1. Sr$_{2}$SnTiO$_{6}$ in P4/mmm: PBEsol calculated energy band gap 2.90 eV
2. ordered PbS$_{0.5}$Se$_{0.5}$ in R-3m: PW91 calculated energy band gap 0.51 eV; vs experiment: PbS0.5Se0.5 (alloy, Fm-3m): band gap 0.33 eV (300 K)
3. tantala (Ta$_{2}$O$_{5}$) in Cmmm: HSE06@PBE calculated energy band gap 3.98 eV; vs experiment: Ta2O5 (phase not stated): band gap 3.85 eV (crystalline)
4. Ga2TeSe in R3m: HSE06 calculated energy band gap 0.98 eV; vs experiment: GaTe0.5Se0.5 (alloy, monoclinic, C2/m): band gap 1.8 eV (nanostructure, photoluminescence)
5. magnesium manganite (MgMn$_{2}$O$_{4}$) in I4$_{1}$/a: PBEsol (remark: not the ground state; doubtful: the gap is so narrow that the bands may be crossed or inverted) calculated energy band gap 0.02 eV
6. Ti$_{2}$N$_{2}$O in Cmc2$_{1}$, -4.5% [100] uniaxial strain, lateral dimensions fixed: PBE calculated energy band gap 2.17 eV
7. ordered CdSe$_{0.5}$Te$_{0.5}$ in R3m: PBE0 calculated energy band gap 1.66 eV
8. Hf$_{3}$Pt in P6$_{3}$/mmc: PBEsol calculated energy band gap 0.00 eV
9. zinc chloride (ZnCl$_{2}$) in Pnnm: LDA calculated energy band gap 3.29 eV
10. ZrSnSi2O8 in Immm, -3% biaxial strain in the (001) plane: HSE06@PBE calculated energy band gap 5.08 eV
11. cubic ruthenium ditelluride: HSE06@PBE (remark: doubtful: the step to a band edge, which was taken from another method's bands, may not hold here) calculated energy band gap 0.78 eV; vs experiment: band gap 0.39 eV (single crystal, optical absorption)
12. NaYSeTe in R3m, keeping the NaBiSeTe lattice: HSE06@PBE calculated energy band gap 2.34 eV
13. ordered Ga$_{0.5}$Al$_{0.5}$As in Cm, uniaxial strain ∥ [100]: +0.75%: LDA calculated energy band gap 0.88 eV
14. w-BN in P63mc, +1.5% biaxial strain in the (0001) plane: HSE06@PBE calculated energy band gap 6.69 eV; vs experiment: unstrained BN (h-BN, P63/mmc): band gap 6.1 eV
15. Hf2TeSeS2, sheet, +0.5% biaxial strain in its plane: HSE06@PBE calculated energy band gap 1.50 eV
16. titanium dioxide (TiO$_{2}$) in P2$_{1}$/c, keeping the HfO$_{2}$ lattice: PBE calculated energy band gap 2.57 eV; vs experiment: unstrained TiO2 (anatase, I41/amd): band gap 3.25 eV